First-principles data

rutile-type CrO₂
functional: TPSS
density of states within about 0.2 eV of the Fermi level: 0.189 states/eV per atom
spin polarisation near the Fermi level: 100 %
largest spin moment on one atom: 1.821 μB

TiSiO4 in Cmmm
functional: PET-MAD-S 1.6 (machine-learned potential)
shear modulus (Hill average): 151.6 GPa
Young's modulus (Hill average): 379.7 GPa

Ta₂Zn₂O₇ in Fd3̄m
functional: PBEsol
hole mass (harmonic mean over directions): 1.216 m_e
shear modulus (Hill average): 74.26 GPa
Young's modulus (Hill average): 191.1 GPa
elastic constant C11: 271.7 GPa
elastic constant C12: 88.27 GPa

Al2PAs in P3m1, +2.4% shear strain between [0001] and [1-100]
functional: PBEsol
remark: doubtful
mean electron mass: 0.36 m_e

In₃P₂As in Imm2
functional: PBEsol
shear modulus (Hill average): 30.34 GPa
Young's modulus (Hill average): 78.42 GPa
Poisson's ratio (Hill average): 0.292
Vickers hardness (empirical estimate): 4.581 GPa
longitudinal speed of sound in a polycrystal: 4.517 km/s

PdMg in P4/mmm
functional: WC
density of states within about 0.2 eV of the Fermi level: 0.312 states/eV per atom
energy relative to the CsCl type structure: -5.18 meV/atom

NbTiSr₂O₆ in P4/mmm, under biaxial strain of -2% in the (001) plane
functional: RPBE
remark: doubtful: the k-mesh, or the interpolation on it, may be too coarse
density of states within about 0.2 eV of the Fermi level: 0.201 states/eV per atom

CdAg₂ in Immm, under biaxial strain of -2.4% in the (001) plane
functional: PBE
lattice constant a: 2.975 Å
lattice constant b: 4.042 Å
lattice constant c: 9.257 Å
density: 9.791 g/cm³
mean distance to the nearest neighbour: 2.937 Å
shortest distance from Cd to its first shell of neighbours: 2.954 Å

Pt₃IrGe₂Si₂ in Pm, under biaxial strain of +1% in the (001) plane
functional: PET-MAD-S 1.6 (machine-learned potential)
volume: 16 Å³/atom

VCeO₄ in I4₁/amd, under biaxial strain of -0.8% in the (100) plane
functional: PBE
lattice constant c: 6.424 Å
density: 4.874 g/cm³
mean distance to the nearest neighbour: 1.842 Å
shortest distance from Ce to its first shell of neighbours: 2.377 Å
longest distance from Ce to its first shell of neighbours: 2.502 Å
strain normal to the (100) plane: 0.398 %
measured: unstrained VCeO4 (kusuite, tetragonal, I41/amd): density 4.76 g/cm³; unstrained VCeO4 (zircon, I41/amd): a = 7.399, c = 6.482 Å (powder XRD)

PtMo in P6̄m2, -3% biaxial strain parallel to (0001), zero out-of-plane strain
functional: MEAM (force field)
energy relative to the unstrained cell: 63.48 meV/atom
mean in-plane stress, positive in tension: -24.00 GPa

RuHfSr₂O₆ in I4/m
functional: SevenNet-l3i5 (machine-learned potential)
remark: without LO-TO splitting
top optical phonon: 784 cm-1